Calculated properties

| Compound | Space group | Method | Remark | Result | experimental value |
|---|---|---|---|---|---|
| zircon-type lutetium orthovanadate | - | PBE+U | - | highest Γ-point phonon frequency including LO-TO splitting 931 cm^-1 | - |
| calomel (mercurous chloride) | - | HSE06+D3 | the highest polar mode's | TO phonon frequency at Γ 237 cm^-1 | - |
| orthorhombic TiYO3 | - | PBE+D3 | the same as without the splitting, since it is a metal in PBE+D3 | highest Γ-point phonon frequency including LO-TO splitting 532 cm^-1 | - |
| rocksalt tantalum carbide | - | PET-OMat (a learned potential that was trained on PBE), at its own relaxed structure and not DFT's | - | volume 11.2 A^3/atom | volume = 11.04 Å³/atom (diffraction) |
| Ba2YCu3O7 | Pmmm | r2SCAN+U | in its own antiferromagnetic order | total magnetic moment per atom 0.00 μ_B/atom | - |
| EuWO4 | I41/a | PBE+U | - | μ_spin(Eu) 6.46 μB; μ_spin(W) 0.34 μB | - |
| Er3Al5O12 garnet | - | AM05 | 4f levels left out | calculated electronic band gap 4.75 eV | - |
| Li2SO4·H2O | P2_1, No. 4 | vdW-DF2 | - | volume 10.7 A^3/atom | volume = 10.33 Å³/atom (diffraction) |